DFT results

GGA-PBEsol run on ordered In0.2Al0.2Ga0.6Sb (Pm) finished: E_f = -0.1 eV per atom
SevenNet-l3i5 (machine-learned potential) run on Zr2Co2PSb (R3m) finished: E_f = -0.8 eV per atom
vdW-DF2 run on ordered CaZn0.5Cd0.5O2 (P-42m) finished: E_f = -2.4 eV per atom
SevenNet-l3i5 (machine-learned potential) run on Mg4ZnCdO6 (Cm) finished: E_f = -2.2 eV per atom
MACE-MPA-0 (machine-learned potential) run on Mg4SnSiO8 (F-43m) finished: E_f = -2.6 eV per atom
LAK run on Re2MoO9 (Cmmm) (remark: doubtful: it includes the strain energy of another functional's geometry) finished: E_f = -1.8 eV per atom
GGA-PBEsol run on NbHfV2O8 (C222) finished: E_f = -2.8 eV per atom
GGA-PBEsol run on HfSiO4 (Cmmm) (remark: doubtful: it includes the strain energy of another functional's geometry) finished: E_f = -3.1 eV per atom [experimental value: HfSiO4 (I41/amd): formation enthalpy -2050 kJ/mol (powder, 298 K, drop solution calorimetry)]